{"compound": "ScCsGeBr₆", "space_group": "P312, trigonal", "system": "+4.5% shear strain between [11-20] and [0001]", "method": "DFT (PBEsol)", "theoretical minimum direct energy gap [eV]": 2.744}
{"compound": "AgY₂NaSe₄", "space_group": "P2/m, monoclinic", "system": "at 4 GPa", "method": "MS2", "theoretical minimum direct energy gap [eV]": 2.094}
{"compound": "CuBS₂", "space_group": "I4̄2d, tetragonal", "system": "-0.5% uniaxial strain along [110]", "experiment": "unstrained CuBS2 (I-42d): band gap = 3.61 eV (powder, UV-Vis diffuse reflectance)", "method": "vdW-DF", "theoretical minimum direct energy gap [eV]": 2.053}
{"compound": "Be5Se2Te3", "space_group": "I-4m2", "system": "at 12 GPa", "method": "hybrid DFT (HSE06)", "theoretical minimum direct energy gap [eV]": 2.259}
{"compound": "Y3Ga2InN6", "space_group": "C2/m", "method": "DFT (r2SCAN)", "theoretical minimum direct energy gap [eV]": 0.781}
{"compound": "MgZrF6", "space_group": "Fm-3m", "method": "hybrid DFT (HSE06)", "theoretical minimum direct energy gap [eV]": 9.193}
{"compound": "In₂MgO₄", "space_group": "R3m, rhombohedral", "method": "DFT (PBEsol)", "theoretical minimum direct energy gap [eV]": 1.311}
{"compound": "ZrS3", "space_group": "P21/m", "system": "+2% uniaxial strain along [100], other dimensions held", "experiment": "unstrained ZrS3 (ZrSe3 type, P21/m): smallest direct gap = 2.57 eV (single crystal, E perpendicular to b, optical absorption)", "method": "revM11", "theoretical minimum direct energy gap [eV]": 7.024}